Formula & Symmetry & System & experimental value & Functional & Remark & Result \\
\hline
Co$_4$HfNbSi$_4$ & Cmmm, no. 65 & - & - & r2SCAN & - & intrinsic resistivity at 300 K 15.1 μΩ-cm \\
TiNbZn$_2$ & P4/mmm, no. 123 & +2% [100] uniaxial strain & - & PBEsol & - & DOS within ~0.2 eV of E$_F$ 0.675 states/eV per atom; Fermi velocity averaged over the Fermi surface 3.792 10⁵ m/s; E$_{strain}$ 2.433 meV per atom; uniaxial stress (tension positive) 2.652 GPa \\
ZnInAsSe & R3m, no. 160 & ε$_{biax}$ = +1% in the (0001) plane, all other strains zero & - & TM & - & E$_{strain}$ 1.772 meV per atom; mean biaxial stress (tension positive) 1.261 GPa \\
HfV$_4$W & F$\bar{4}$3m, no. 216 & - & - & LDA & - & DOS within ~0.2 eV of E$_F$ 1.561 states/eV per atom \\
KBa$_2$InBr$_6$ & R3, no. 146 & - & - & PBEsol & - & conduction-band effective mass 1.31 m_0 \\
HfCu & Cmme, no. 67 & - & - & PET-MAD-S 1.6 (machine-learned potential) & - & cell volume per atom 16.7 Å^3/atom \\
RbAgSiF6 & P312 & - & - & r2SCAN & without LO-TO splitting & highest-frequency Γ mode without LO–TO splitting 705 cm-1 \\
Rh$_2$PdAl & P4/mmm, no. 123 & - & - & PBEsol & - & Θ$_D$ (elastic) 404.2 K \\
PtNiAl$_2$ & Fm$\bar{3}$m, no. 225 & - & - & r2SCAN & - & a 5.946 Å; density ρ 9.723 g cm⁻³; average nearest-neighbour interatomic distance 2.575 Å \\
Pd$_3$Cd$_2$ & I4/mmm, no. 139 & - & - & r2SCAN & - & formation energy per atom -0.39 eV per atom \\
Sn$_6$SiO$_8$ & F$\bar{4}$3m, no. 216 & - & Sn6SiO8 (P63mc): volume = 18.77 Å³/atom (diffraction) & rVV10 & - & cell volume per atom 19.1 Å^3/atom \\
SrCuZn & P4/nmm, no. 129 & - & - & PBEsol & - & DOS within ~0.2 eV of E$_F$ 0.584 states/eV per atom; Drude plasma energy ħω_p averaged over directions 4.716 eV; in-plane Drude plasma frequency 5.365 eV; c-axis Drude plasma frequency 3.027 eV; bulk resistivity × MFP, directional mean 14.37 10⁻¹⁶ Ω m²; bulk resistivity × MFP, basal plane 11.43 10⁻¹⁶ Ω m² \\
K3RbI4 & Cmmm & - & - & r2SCAN & - & reciprocal of the direction-averaged inverse hole effective mass 1.133 m_0 \\
Au$_4$Si & I$\bar{4}$2m, no. 121 & -4.5% uniaxial deformation along [110], cell otherwise fixed & - & r²SCAN+D3(BJ) & - & DOS within ~0.2 eV of E$_F$ 0.113 states/eV per atom; E$_{strain}$ 17.88 meV per atom; uniaxial stress (tension positive) -7.991 GPa \\
NaLaTe$_2$ & R$\bar{3}$m, no. 166 & - & - & PET-OMat-S+D3(BJ) (machine-learned potential) & - & cell volume per atom 33.0 Å^3/atom \\
aluminum nitride & F$\bar{4}$3m, no. 216 & under +3.38% shear between [110] and [001] & AlN (F-43m): smallest direct gap = 5.93 eV (film, spectroscopic ellipsometry) & evGW@r²SCAN & - & theoretical lowest direct band-gap energy E$_{dir}$ 6.598 eV \\